DFT results

At the r2SCAN+U level, an α-chromium(III) oxide(0001) slab shows a surface formation energy of 1.91 J m-2. According to DFT (r2SCAN), the (113) surface of W3CoB3 (space group Cmcm) (no spin) has a surface formation energy of 3.20 J m-2. At the r2SCAN+rVV10 level, tetragonal In2SbAs (space group P-4m2) shows a r2SCAN BTE mean free path Λ_50 at 50% thermal conductivity accumulation at room temperature of 215.5 nm and a Γ_4ph/Γ_total of heat-carrying phonons at room temperature (r2SCAN, BTE) of 20.0 %. At the GW (G₀W₀@r2SCAN) level, AsHS2 (space group Pna21) (start: r²SCAN) shows a calculated energy gap of 4.06 eV. At the DFT (r2SCAN) level, Ti6Rh7Al16 (space group Fm-3m) shows a calculated energy gap of 0.00 eV. At the G₀W₀@r2SCAN (with r2SCAN's spin-orbit coupling added) level, triclinic Na3LiTeO5 (space group P-1) shows a minimum vertical band gap from one-shot GW with spin-orbit coupling of 5.69 eV and a calculated G₀W₀+SOC gap difference E_g(direct) − E_g(fundamental) of 0.11 eV. As measured, MoN (P63mc) has a volume of 10.01 Å³/atom (diffraction). At the DFT (r2SCAN) level, hexagonal molybdenum mononitride (space group P63/mmc) shows a V/N of 10.0 Å^3/atom. At the r2SCAN+rVV10 level, orthorhombic Ba3Au2O (space group Cmcm) shows a bulk modulus B_0 of 35 GPa. According to DFT (r2SCAN), hexagonal YMgIn (space group P63/mmc) has a heat of formation of -0.46 eV atom⁻¹. At the DFT (r2SCAN) level, a (112) slab of tetragonal Ag6SiO4(SO4) (space group I41/amd) shows a surface formation energy of 0.57 J m-2. According to DFT (r2SCAN), orthorhombic Zr3Fe4Si4 (space group Immm) has a second-largest principal plasma energy ħω_p as a fraction of the largest of 0.82, a solar absorptance of a flat surface of 47 %, a T_vis (daylight, 10 nm thick film) of 24 %, a plasmonic figure of merit −ε′/ε″ at 633 nm of 0.00, a reflectance at 633 nm of 52 % and a reflectivity difference ΔR between polarisations at λ = 633 nm of 1 points. At the DFT (r2SCAN) level, rhombohedral Sc3Zr2N4 (space group R-3m) shows a heat of formation of -1.87 eV atom⁻¹. At the vdW-DF-cx level, orthorhombic HfMoGe (space group Pnma) shows a magnetization M of 0.00 μB/atom. At the DFT (PBEsol) level, tetragonal TlLa4Se3 (space group I4/mmm) shows a heat of formation of -1.60 eV atom⁻¹. At the Boltzmann equation in the hybrid HSE06, with Te's mass set to 79 level, tetragonal La2SnTe (space group I41/amd) (temperature: 300, grain: 20, mass of: Te, mass: 79.0) shows an average phonon linewidth-to-frequency ratio at room temperature from the HSE06 Boltzmann transport equation with the mass of one element altered of 0.55 %, an off-diagonal share of the phonon thermal conductivity at room temperature in an HSE06 BTE calculation with the mass of one atomic species changed of 1.46 %, a Γ_4ph/Γ_total of heat-carrying modes (300 K, BTE, HSE06, modified mass for one element) of 12.8 % and a median mean free path for heat conduction at room temperature from the phonon Boltzmann equation with HSE06 and a modified mass for one element of 54.7 nm. According to DFT (r2SCAN), orthorhombic Cu2SiTe2S (space group Imm2) has a bulk modulus B_0 of 65 GPa.